DFT results

Crystal & expt. & Functional & Remark & Calculated widest gap near the Fermi level [eV] & Calculated gap between filled and empty levels [eV] \\
\hline
c-titanium(IV) sulfide & TiS2 (P-3m1): band gap 0.3 eV (give or take 0.1, an indirect gap, at an unstated temperature, by angle-resolved photoemission, on a nearly stoichiometric sample) & M08-SO & doubtful & 2.498 & 2.498 \\